Simulation summary

[rev-vdW-DF2] 3R-MoTe2 (space group R3m), +1.5% biaxial strain in the (0001) plane: computed smallest direct gap = 0.954 eV [experiment: unstrained MoTe2 (P63/mmc): smallest direct gap 1.06 eV (spectroscopic ellipsometry)]
[HISS] Rh4As4Te3S (space group Cm) (remark: doubtful): computed smallest direct gap = 0.492 eV
[LMBJ] RbLuTe2 (space group R-3m), same cell size and shape as CsLuTe2: computed smallest direct gap = 3.077 eV
[HSE06 hybrid DFT] aluminium monoxycarbide (space group R-3m): computed smallest direct gap = 1.760 eV, hole mass (harmonic mean over directions) = 0.616 m_e
[HSE06 hybrid DFT] 8H-zinc(II) sulfide, ε_biax = +0.8% in the (11-20) plane: computed smallest direct gap = 3.314 eV [experiment: unstrained ZnS (8H, P63mc): band gap 3.83 eV]
[DD-RSH-CAM] LaWN3 (space group P21/m): computed smallest direct gap = 3.027 eV [experiment: LaWN3 (R3c): smallest direct gap 2.2 eV (powder)]
[HSE06+D3] zirconium disulphide (space group P6_3mc), uniaxial [0001] strain of +3.6%, laterally clamped: computed smallest direct gap = 2.586 eV, energy relative to the unstrained cell = 1.298 meV/atom, uniaxial stress, positive in tension = 0.583 GPa
[HSE06 hybrid DFT] In3GaP3As (space group Amm2), ε_biax = +2% in the (001) plane: computed smallest direct gap = 1.005 eV, energy relative to the unstrained cell = 6.118 meV/atom, mean in-plane stress, positive in tension = 1.924 GPa
[vdW-DF] SrZnO2 (space group R-3m), -1% biaxial strain in the (10-10) plane: computed smallest direct gap = 2.756 eV [experiment: SrZnO2 (Pnma): band gap 3.95 eV (nanostructure, optical absorption edge)]
[r2SCAN meta-GGA] ferroelectric lithium metaniobate, (11-20)-plane biaxial strain: +1%, cell clamped out of plane: computed smallest direct gap = 4.011 eV [experiment: unstrained LiNbO3 (R3c): smallest direct gap 3.9 eV (single crystal, 298 K, direct transition)]
[DD-RSH-CAM] osmium tetraphosphide (space group C222_1), same cell size and shape as FeP4: computed smallest direct gap = 1.781 eV [experiment: unstrained OsP4 (h, triclinic, P-1): band gap 0.6 eV (powder, 450 to 500 K, thermal gap, twice the resistivity activation energy, resistivity vs temperature)]
[DFT (PBEsol)] ScInN2 (space group Pmma): computed smallest direct gap = 1.042 eV
[optB88-vdW] KTlCu4Nb2S8 (space group Pm), ε_biax = -1% in the (100) plane: computed smallest direct gap = 1.598 eV
[r2SCAN meta-GGA] SrInClBr2 (space group P21/m): computed smallest direct gap = 3.293 eV
[HSE06 hybrid DFT] PbSnSSe (space group C2/m): computed smallest direct gap = 0.253 eV
[DD-r2SCANH] Sn3Pt2S8Se2 (space group P3m1), -0.5% [11-20] uniaxial strain: computed smallest direct gap = 2.168 eV